Computed values

crystal, symmetry, case, method, remark, theoretical smallest valence-to-conduction band gap at the same k-point [eV], measured
FeSi-type ruthenium monosilicide, P2_13, "biaxially strained by -2.25% in the (001) plane, cell otherwise fixed", HSE06 hybrid DFT, "doubtful: the step to a band edge, which was taken from another method's bands, may not hold here", 0.849, unstrained RuSi (P213): band gap 0.31 eV (activated resistivity)
rocksalt sodium bromide, -, -, DFT (PBEsol), -, 4.047, band gap 7.1 eV
CdZnSnO4, Pmma, -, HSEsol, -, 1.989, -
RbMg2AsSe, I-4m2, -, PBE+D3(BJ), -, 0.708, -
Ag3CuI4, P-43m, -, DFT (PBE), -, 1.105, -
CaCdHg6S8, P-42m, pressurized to 2 GPa, HSE06@PBE, -, 1.083, -
LuAgS2, I4_1/amd, "(100) biaxial strain, ε = -0.8%", DFT (PBEsol), -, 2.446, -
Ba2ZrSnO6, P4/mmm, "ε_[100] = +0.5%, uniaxial", rSCAN, -, 3.257, "unstrained BaZr0.5Sn0.5O3 (alloy, Pm-3m): band gap 4.2 eV (UV-vis diffuse reflectance at room temperature)"
BaSrZr2O6, Amm2, "(001) biaxial strain, ε = +3.6%", r2SCAN meta-GGA, -, 3.665, -
MoWS4, P-6m2, -, optB86b-vdW, -, 1.506, "Mo0.5W0.5S2 (alloy, P63/mmc): smallest direct gap 1.86 eV (300 K, A exciton transition energy, exciton binding not added)"
tetragonal indium sulfide, -, "(001) biaxial strain, ε = -1.5%", DFT-LDA, -, 1.064, "unstrained In2S3 (β, I41/amd): smallest direct gap 2.03 eV (300 K, optical)"
TaNbO5, Pmc2_1, "(010) biaxial strain, ε = +1.5%", HSE06@PBE, -, 4.560, -
γ-Si3N4, Fd-3m, -, DFT (PBEsol), -, 3.313, band gap 4.8 eV (c (cubic))
Mg3ZnO4, Pm-3m, "ε_[111] = -1.2%, uniaxial", HSE06@PBE, -, 5.169, -
2H-tungsten ditelluride, -, -, HSE06@PBE, -, 1.532, -
cubic calcium zirconate, Pm-3m, lattice fixed to that of SrZrO3, GW (G₀W₀@PBEsol), -, 5.211, -
AuCl, P63mc, -, r2SCAN meta-GGA, -, 0.500, -
WMoSe4, P-6m2, "(0001) biaxial strain, ε = +1%", GFN1-xTB (tight binding), -, 1.189, "unstrained WMoSe4 (alloy, P63/mmc): smallest direct gap 1.6 eV (80 K, reflectance)"
BAlN2, P-4m2, "(001) biaxial strain, ε = -0.5%", GW (G₀W₀@PBEsol), -, 4.565, -
3R-WS2, R3m, +2% uniaxial strain along [0001], GFN1-xTB (tight binding), -, 2.223, "unstrained WS2 (3R, R3m): smallest direct gap 2.06 eV (77 K, A exciton transition energy, exciton binding not added)"
B2NP, Amm2, -, HSE06@PBE, -, 1.913, -
Pb3ZrTi2O9, Pmm2, -, HSEsol, -, 3.576, -
Pb2LaNbO6, Pmm2, -, vdW-DF-cx, -, 2.048, -
lutetium tantalate (LuTaO4), P2/c, "biaxially strained by +3% in the (001) plane, cell otherwise fixed", DFT (PBE), -, 4.214, -